Computed values

When monoclinic WNb3O8 in C2/m, monoclinic (uniaxial strain ∥ [010]: -1.5%) is calculated with DFT-PBE (remark: doubtful: the average over energy may be far from the value at the Fermi level itself, and can even change the other way), the density of states N(E) averaged over approximately EF ± 0.4 eV is 0.440 states/eV per atom.

We ran DFT-PBE on GaAlAsSb in Pm and found that its average volume per atom is 26.9 Å3/atom.

When orthorhombic ordered Hf0.25Zr0.5Ti0.25Si in Pmm2, orthorhombic (at a pressure of 12 GPa) is calculated with SCAN, the density of states N(E) averaged over approximately EF ± 0.2 eV is 0.423 states/eV per atom.

We ran PET-OMAD-S (machine-learned potential) on cubic ZnCu in Pm-3m, cubic (using the AuZn cell parameters) and found that its bulk modulus B0 is 42 GPa. Experiment gives unstrained ZnCu (phase not stated) a bulk modulus of 116.2 GPa (293 K, cubic, from single-crystal elastic constants).

When cubic InN is calculated with DFT (r2SCAN), the ΔHf is -0.08 eV per atom. In experiments on InN (P63mc), the formation enthalpy is -4.8 kcal/mol (298 K).

When trigonal ordered PtS0.75Se1.25 in P3m1, trigonal (-2.4% (0001) biaxial strain, out-of-plane dimension fixed) is calculated with DFT (LDA), the density of states N(E) averaged over approximately EF ± 0.4 eV is 0.230 states/eV per atom.

When BaSrHfZrO6 in Pmmm (+1% uniaxial strain along [001]) is calculated with DFT (LDA), the theoretical direct gap Eg,dir is 3.338 eV.

We ran DFT-PBE on lonsdaleite (C) in P63/mmc and found that its lowest Γ-point phonon frequency excluding acoustic modes (imaginary reported as negative) is 526.2 cm⁻¹.

We ran MACE-MPA-0 (machine-learned potential) on orthorhombic SiO2 in C222_1, orthorhombic and found that its average volume per atom is 15.8 Å3/atom. As measured, it has a volume of 15.08 Å³/atom (diffraction).

We ran DFT-PBE on Mg3CdTe4 in P-43m and found that its average volume per atom is 34.9 Å3/atom.

When BeCd4Zn3Te8 in Pm (+1% biaxial strain in the (100) plane) is calculated with PET-MAD-S 1.6 (machine-learned potential), the E(ε) − E(0) is 1.390 meV per atom and the ⟨σ∥⟩ (tension positive) is 0.716 GPa.

We ran DFT-PBE on a sheet of MoSSe (uniaxially strained in-plane by -1.5%, normal to a shortest lattice vector) and found that its theoretical band gap is 1.64 eV.

We ran MACE-MPA-0 (machine-learned potential) on FeCo2Ni in C2/m (remark: without LO-TO splitting) and found that its highest optical phonon frequency at Γ is 272 cm⁻¹.

We ran DFT-PBEsol on tetragonal TiBaO3 (+1.5% (001) biaxial strain, out-of-plane dimension fixed) (remark: doubtful) and found that its birefringence Δn (ne − no) is -0.138. When unstrained TiBaO3 (tetragonal, P4mm) is measured, the size of the birefringence is 0.072 (single crystal, at 546.1 nm).

When hexagonal LuAsSe2Te2 in P-6m2, hexagonal is calculated with LDA (VWN), the density of states N(E) averaged over approximately EF ± 0.2 eV is 0.749 states/eV per atom.

When rhombohedral SnSi6C7 in R3m, rhombohedral (+2% (11-20) biaxial strain, out-of-plane dimension fixed) is calculated with MACE-MPA-0 (machine-learned potential), the E(ε) − E(0) is 13.72 meV per atom and the ⟨σ∥⟩ (tension positive) is 9.284 GPa.

When NaY2CuS4 in Cmcm is calculated with DFT-PBEsol, the average volume per atom is 20.9 Å3/atom.

When tetragonal InBiO2S in I4mm, tetragonal is calculated with vdW-DF-cx, the theoretical direct gap Eg,dir is 0.927 eV.

When monoclinic NbTi2N3 in C2/m, monoclinic (ordering with C2/m symmetry, 50% of pairs unlike) is calculated with DFT-PBE, the theoretical band gap is 0.00 eV.

When KAgF2 in P-3m1 is calculated with DFT (LDA), the lowest Γ-point phonon frequency excluding acoustic modes (imaginary reported as negative) is 76.46 cm⁻¹.

We ran DFT-PBEsol on tetragonal InCu in P4/mmm, tetragonal (starting from the P4/mmm structure) and found that its density of states N(E) averaged over approximately EF ± 0.2 eV is 0.341 states/eV per atom and its mean Fermi velocity ⟨vF⟩ is 11.03 10⁵ m/s.

We ran DFT-PBEsol on Sb2Ga2P3As in Pm and found that its average volume per atom is 25.8 Å3/atom.

We ran SevenNet-0 (machine-learned potential) on trigonal NbLiO3 (uniaxial strain ∥ [11-20]: +2.4%) and found that its lowest Γ-point phonon frequency excluding acoustic modes (imaginary reported as negative) is 132.3 cm⁻¹.

We ran DFT-PBE on orthorhombic ordered Sn0.75Ge0.25O2 in Cmmm, orthorhombic and found that its total-energy difference E − E(ordered Immm) is -4.167 meV per atom.

When rhombohedral PtRh in R-3m, rhombohedral (+3.6% [1-100]/[11-20] shear strain) is calculated with DFT (r2SCAN), the density of states N(E) averaged over approximately EF ± 0.2 eV is 1.626 states/eV per atom, the mean Fermi velocity ⟨vF⟩ is 4.382 10⁵ m/s, the E(ε) − E(0) is 5.475 meV per atom and the σ_shear is 3.489 GPa.

When monoclinic Na2H8AsPO10 in Pm, monoclinic (at a pressure of 6 GPa) is calculated with DFT (r2SCAN), the CBM effective mass is 0.67 m_0.

When jadeite (NaAlSi2O6) in C2/c (-1.5% biaxial strain in the (001) plane) is calculated with HSE06@PBE, the theoretical band gap is 7.65 eV.

We ran GFN1-xTB (tight binding) on monoclinic NiPtCo2Si4 in Pm, monoclinic ((001) in-plane biaxial strain of -3%) (remark: doubtful: it relaxed to a cell whose proportions differ from the given one's by over 8%) and found that its E(ε) − E(0) is 17.10 meV per atom and its ⟨σ∥⟩ (tension positive) is -6.657 GPa.

We ran optB86b-vdW on hexagonal PbV6Ge in P-6m2, hexagonal and found that its density of states N(E) averaged over approximately EF ± 0.2 eV is 1.270 states/eV per atom.

When orthorhombic MnTl5O4 in Pmn2_1, orthorhombic is calculated with PBE+U, the cell length a is 9.395 Å, the lattice parameter b is 8.232 Å and the c-axis lattice parameter is 6.762 Å.

We ran DFT-PBEsol on orthorhombic TiSi in Cmmm, orthorhombic (uniaxial strain ∥ [001]: +1.6%) and found that its density of states N(E) averaged over approximately EF ± 0.2 eV is 0.562 states/eV per atom, its E(ε) − E(0) is 1.843 meV per atom and its uniaxial stress σ (positive in tension) is 2.787 GPa.

When alpha-NiS ((0001) in-plane biaxial strain of -1%) is calculated with DFT-PBEsol (remark: without LO-TO splitting), the highest optical phonon frequency at Γ is 295 cm⁻¹. Experiment gives unstrained NiS (R3m) a highest zone-centre phonon of 370 cm⁻¹ (Raman).